DFT results

[DFT (PBEsol)] gold arsenide (Au3As) in #221: volume = 28.6 Å³/atom
[PET-MAD-S 1.6 (machine-learned potential)] TaTiW8 intermetallic in #2: volume = 16.1 Å³/atom
[r2SCAN+rVV10] In2Ga2Te5Se in Cm (remark: doubtful: it includes the strain energy of another functional's geometry): ΔH_mix relative to InGaSe3 (Cmc21) and InGaTe3 (Cmc21) = 19.55 meV/atom
[rSCAN] L12 TiCo3 in #221 (remark: doubtful): heat of formation = -0.19 eV atom⁻¹
[vdW-DF2] K2RuClBr5 in #107: magnetic moment per atom = 0.22 Bohr magnetons per atom
[DFT (r2SCAN)] Ti3NbRu4 in Pmmm: electron-phonon coupling parameter = 0.289, electron mean free path λ (300 K) = 17.32 nm
[DFT (PBEsol)] SrMg2N2 in P-3m1 (remark: without LO-TO splitting): ω_max(Γ) = 487 cm^-1
[PBEsol on HSE06 bands+SOC] chalcopyrite-type zinc silicon phosphide, under biaxial strain of +0.5% in the (001) plane (remark: doubtful): isotropically averaged hole mobility (T = 300 K) = 453.4 cm² V⁻¹ s⁻¹, in-plane averaged hole mobility μh (strained plane, T = 300 K) = 401.6 cm² V⁻¹ s⁻¹, p-type carrier mobility at 300 K, perpendicular to the plane of applied strain = 556.8 cm² V⁻¹ s⁻¹; vs lab value: unstrained ZnSiP2 (I-42d): hole mobility = 25 cm²/(V s) (295 K)
[DFT (PBEsol)] SnSi5C6 in #156, under biaxial strain of -0.8% in the (0001) plane: lowest zone-center optical phonon frequency (negative if imaginary) = 92.50 cm^-1, mean phonon thermal conductivity κph at a temperature of 300 K = 160.3 W m-1 K-1, lattice thermal conductivity perpendicular to the c axis at 300 K = 210.0 W m-1 K-1, κl,avg (300 K, no isotope scattering) = 199.0 W m-1 K-1
[DFT (r2SCAN)] CaCuO2 in P4/mmm, -1.6% biaxial strain in the (110) plane: intrinsic resistivity at 300 K = 5.9 micro-ohm cm
[MACE-MPA-0 (machine-learned potential)] TiPd2Zn3 intermetallic in #99: C11 = 107.6 GPa, C12 = 116.0 GPa, C13 = 93.69 GPa, C33 = 146.8 GPa, C44 = 59.35 GPa
[PET-MAD-S 1.6 (machine-learned potential)] In2B3P4As in R3m: lowest zone-center optical phonon frequency (negative if imaginary) = 35.88 cm^-1